DFT results

CdZnHg2SeTe3 (Cm) by N12 → volume per atom 31.8 Å³/atom
Ba2GaTaO6 (Fm-3m) by LDA → volume per atom 12.7 Å³/atom
ScLaZnIn (F-43m) by HSE06 → volume per atom 25.0 Å³/atom
LuIr3B2 (P6/mmm) by PBEsol → volume per atom 13.0 Å³/atom
YLuNb2O8 (I-4) by PBEsol → volume per atom 11.9 Å³/atom
3R-InSe, uniaxially strained by -3% along [1-100] by rVV10 → volume per atom 30.3 Å³/atom
Ti2Si3 (P6_3/mmc) by LDA → volume per atom 15.8 Å³/atom
HfSnO4 (Cmmm), ε_biax = +1% in the (001) plane by PBEsol → volume per atom 12.5 Å³/atom
Pd4AgAu3 (R-3m) by r2SCAN → volume per atom 16.1 Å³/atom
AuNi (Pm-3m) by r2SCAN+rVV10 → volume per atom 13.7 Å³/atom
In2Te5(I) (Cc) by PET-OMat-S+D3(BJ) (machine-learned potential) → volume per atom 33.6 Å³/atom; vs experimental value: In2Te5 (C2/c): volume = 35.19 Å³/atom (diffraction)
Ti8Mo2CoNi (I4/mmm) by r2SCAN → volume per atom 15.3 Å³/atom
Sn3C (P-3m1) by r2SCAN → volume per atom 24.0 Å³/atom
Ta3W2V (P4/mmm) by r2SCAN → volume per atom 16.5 Å³/atom
CdSnO3 (Pnma) by HSE06 → volume per atom 12.1 Å³/atom
Rb2ZrCl6 (R-3), +2.4% biaxial strain in the (11-20) plane by HSE06+D3(BJ) → volume per atom 28.9 Å³/atom; vs experimental value: unstrained Rb2ZrCl6 (Fm-3m): volume = 29.29 Å³/atom (diffraction)
Ca2Cu2SbAs (Imma) by SevenNet-l3i5 (machine-learned potential) → volume per atom 21.6 Å³/atom
K2NaLiSSe (Pmm2), ε_biax = -1% in the (100) plane by r2SCAN → volume per atom 25.0 Å³/atom
K2NaIrH6 (Fm-3m), ε_biax = -1.6% in the (110) plane by PET-MAD-S 1.6 (machine-learned potential) → volume per atom 12.8 Å³/atom
HfSnSe2Te2 (P-3m1), uniaxially strained by -1.2% along [0001] by HSE06+D3(BJ) → volume per atom 26.1 Å³/atom
CaSnF6 (P312) by PET-MAD-S 1.6 (machine-learned potential) → volume per atom 15.2 Å³/atom
bcc Mo by LDA → volume per atom 15.1 Å³/atom; vs experimental value: volume = 15.57 Å³/atom (diffraction)
Al3N2P (P3m1) by LDA → volume per atom 12.9 Å³/atom
LT-TiPtGe, P = 6 GPa by r2SCAN-L → volume per atom 17.1 Å³/atom